Computed values

tetragonal lithium indium oxide was studied in G0W0 from r²SCAN, where its calculated band gap by G0W0 equals 3.99 eV. In experiments on it, the optical gap is 4.0 eV (from a Tauc plot, at an unstated temperature, by diffuse reflectance, on a powder). Within DFT (PBE), Sc2Hf2HO (#115) is found to have a volume of 17.6 Å³ per atom. Within r2SCAN meta-GGA, CaTi(BO3)2 (R-3) is found to have a magnetic moment of 0.00 μB per atom. Within r²SCAN+rVV10, PbAl(OH)2F3 (#2) is found to have a depth of the self-trapped hole's level of 2.58 eV, a hole self-trapping energy of 0.78 eV and a hole hopping barrier of 0.30 eV. ZnTe, doped with 10^18.8 cm⁻³ P, grown at 1000 °C with anion share 0.3 was studied in r²SCAN, where its log10 of the holes per cm³ equals 18.83 and its log10 of the compensating charge per cm³ equals 13.02. Within r2SCAN meta-GGA, the (11-20) face of MgF2 (magnesium fluoride) (#162) is found to have a surface energy of 0.81 J/m². tetragonal barium cyanamide was studied in the study of doping limits (r²SCAN, against HSE06's band edges), where its p-type doping limit above the valence-band top equals 1.64 eV, its n-type doping limit below the conduction-band bottom equals -0.44 eV and its higher doping limit equals 1.64 eV. Pd5AlP (#123) was studied in r2SCAN meta-GGA, where its magnetic moment equals 0.00 μB per atom.